compound; space group; measured; functional; calculated Eg [eV]
PuHg2; P6/mmm; -; HSE06; 0.0
tungsten trioxide (WO3); P2_1/m; WO3 (P21/c): band gap = 2.62 eV; r2SCAN+D4; 1.7
NaCl-type strontium telluride; -; smallest direct gap = 3.6 eV (optical spectroscopy); DD-r2SCANH with spin-orbit coupling; 2.8
Si2I2Br3; P-1; -; r2SCAN+D4; 2.7
zinc indium sulfide (ZnIn2S4); I-42m; ZnIn2S4 (phase not stated): band gap = 2.59 eV; r2SCAN+rVV10; 1.2
TlCdI3; R3c; -; HSE06; 1.7
BC2N; R3m; BC2N (phase not stated): band gap = 2.0 eV; HSE06; 5.1
MnCrSe2Br; Pnma; -; r²SCAN; 0.7
LaPt2O4; I4_1/a; -; PBE; 0.0
BaBi2O4; C2/m; -; r2SCAN+rVV10; 3.0
AgIO3; R-3; AgIO3 (Pca21): band gap = 3.4 eV (approximate value); HSE06; 3.3
SrMnP2; Cmme; -; r²SCAN; 0.3